DFT-PBE run on wurtzite cadmium sulfide [P6₃mc], (10-10)-oriented surface, thickness t = 3.6 Å (remark: doubtful: it includes the strain energy of another functional's geometry) finished: surface energy γ = 0.24 J m⁻²
DFT-HSE06 run on 9R-zinc sulfide, point defect Ga(Zn) (site 2 of 3), with 8.33% gallium (remark: doubtful) finished: total spin moment m_s of the cell = 0.487 μ_B, largest on-site spin moment = 0.165 μ_B
DFT-PBEsol run on Fe₂CoNiB₂ [Fmm2], (110)-oriented surface, thickness t = 5.4 Å (remark: doubtful: it includes the strain energy of another functional's geometry) finished: surface energy γ = 3.09 J m⁻²
PBE0@PBE run on HInO₂ [Pmn2₁], (100)-oriented surface, thickness t = 8.1 Å finished: calculated smallest direct gap = 4.095 eV; vs lab value: HInO2 (Pmn21): optical gap = 3.7 eV (at an unstated temperature, by diffuse reflectance, on a powder)
DFT (LDA) run on zirconium monochloride [R-3m], 2D sheet, 1 monolayer finished: E_vac − E_F = 4.10 eV
DFT-r2SCAN run on trigonal BaSi2 [P-3m1], neutral Si vacancy, 54-atom cell finished: electronic DOS in a window of about ±0.4 eV centered on the Fermi energy = 0.320 states/eV per atom
DFT-PBE run on Cu3Sn, (0001) film, about 9 Å thick, with Rh for the outermost Sn finished: E_vac − E_F = 4.77 eV
DFT-r2SCAN run on Ti₄VCrC₄ [P-1], point defect B(C) (next to 2 Cr, 3 Ti and 1 V), on 1 of 12 sublattice sites (remark: doubtful: it includes the strain energy of another functional's geometry) finished: substitutional energy = 0.76 eV
Stillinger-Weber (force field) run on Hg₃Zn₃TeSe₅ [P31m] finished: cell volume per atom = 26.3 Å3/atom
DFT (LDA) run on SnSi₂Ge₃ [P3m1], (11-20)-oriented surface, 8.0 Å film with H-terminated surfaces finished: E_vac − E_VBM = 4.64 eV
DFT-PBE run on L10 PtZn [P4/mmm] finished: cell volume per atom = 14.6 Å3/atom; vs lab value: volume = 14.40 Å³/atom (diffraction)
PBE+D3 run on magnesium germanium nitride [P3m1], (11-20)-oriented surface, thickness t = 9.7 Å finished: E_vac − E_VBM = 4.85 eV
DFT-PBEsol run on NbFeZn₂ [P4/mmm], (110)-oriented surface, thickness t = 7.7 Å finished: average nearest-neighbor distance = 2.540 Å, film thickness (nucleus to nucleus) = 5.849 Å, smallest interatomic separation = 2.439 Å
rev-vdW-DF2 run on BaAgO2 [Cmcm], (001) surface, 4.4 Å film finished: E_vac − E_VBM = 4.49 eV
DFT-PBEsol run on hexagonal Laves phase YOs₂ finished: electronic DOS in a window of about ±0.4 eV centered on the Fermi energy = 0.924 states/eV per atom
DFT-PBEsol run on Ga4AlSb5 [R3m], (11-20) surface, 6.5 Å film (remark: doubtful) finished: E_vac − E_F = 4.65 eV